Calculated properties

According to r2SCAN, KAsF6 (R-3) has a theoretical smallest direct gap of 6.54 eV.

According to r2SCAN, antiferroelectric orthorhombic lead hafnate has a theoretical smallest direct gap of 3.22 eV. As measured, PbHfO3 (Pbam) has a band gap of 3.4 eV (perovskite, optical measurement).

At the HSE06 level, Al₂GaTe₃ (Cmc2₁, No. 36) shows a theoretical smallest direct gap of 2.26 eV.

At the HSE06 level, BiHfO₆Ta (P312, No. 149) shows a theoretical smallest direct gap of 4.13 eV and a theoretical fundamental gap including spin–orbit effects of 2.79 eV.

According to HSE06, K9HC13O(OH)8 (P-1) has a theoretical smallest direct gap of 0.63 eV.

At the HSEsol level, HfOS (P4/nmm) shows a theoretical smallest direct gap of 1.80 eV, a theoretical fundamental gap including spin–orbit effects of 1.68 eV, a volumetric mass density of 9.56 g/cm3 and a formation energy with respect to competing phases of 12 meV/atom.

According to HSE06, lead titanate (PbTiO₃) (R-3, No. 148) has a theoretical smallest direct gap of 3.78 eV and a theoretical fundamental gap including spin–orbit effects of 3.06 eV.

At the HSE06 level, Ca₃NaO₆Sb (R-3c, No. 167) shows a theoretical smallest direct gap of 5.40 eV.

According to HSE06, AsNSr₃ (Pnma, No. 62) has a theoretical smallest direct gap of 1.56 eV and a theoretical fundamental gap including spin–orbit effects of 1.54 eV.

According to HSE06, IO₆Rb₃Sr (C2/c, No. 15) has a theoretical smallest direct gap of 3.63 eV.

According to HSE06, CdLu₂Se₄ (Fd-3m, No. 227) has a theoretical smallest direct gap of 1.51 eV and a theoretical fundamental gap including spin–orbit effects of 1.34 eV.

At the HSE06 level, Ag₅AlS₄ (I-4, No. 82) shows a theoretical smallest direct gap of 2.22 eV.

At the HSE06 level, Li3NbO4 (I-43m) shows a theoretical smallest direct gap of 5.65 eV, a volumetric mass density of 4.00 g/cm3 and a formation energy with respect to competing phases of -31 meV/atom.

According to HSE06, magnesium zirconate (MgZrO₃) (R-3, No. 148) has a theoretical smallest direct gap of 6.25 eV.

At the PBE0 level, Cs₂F₆GaNa (Fm-3m, No. 225) shows a theoretical smallest direct gap of 9.19 eV and a volumetric mass density of 4.68 g/cm3.

According to HSE06, AgRhS₂ (R-3m, No. 166) has a theoretical smallest direct gap of 2.13 eV and a theoretical fundamental gap including spin–orbit effects of 1.61 eV.

At the r2SCAN level, CaCr₃Na₄O₁₂ (Ia-3, No. 206) shows a theoretical smallest direct gap of 2.97 eV.

According to HSE06, pyrite-type zinc peroxide has a theoretical smallest direct gap of 4.60 eV.

At the HSE06 level, GeLi₄Mg₂S₈Si₃Te₄ (P1, No. 1) shows a theoretical smallest direct gap of 2.70 eV and a theoretical fundamental gap including spin–orbit effects of 2.51 eV.

According to HSE06, CuGaS₄SrZn (Cc, No. 9) has a theoretical smallest direct gap of 3.16 eV.

At the HSE06 level, N₃WY (Pnma, No. 62) shows a theoretical smallest direct gap of 3.19 eV, a theoretical fundamental gap including spin–orbit effects of 3.11 eV, a volumetric mass density of 7.09 g/cm3 and a formation energy with respect to competing phases of -119 meV/atom.

According to HSE06, Ac₄Be₃O₉ (R3, No. 146) has a theoretical smallest direct gap of 5.43 eV and a theoretical fundamental gap including spin–orbit effects of 5.29 eV.

At the HSE06 level, Be₄KP₃ (R-3m, No. 166) shows a theoretical smallest direct gap of 2.32 eV.

At the HSE06 level, NH₄KC₂O₄·H₂O (P-1, No. 2) shows a theoretical smallest direct gap of 5.22 eV.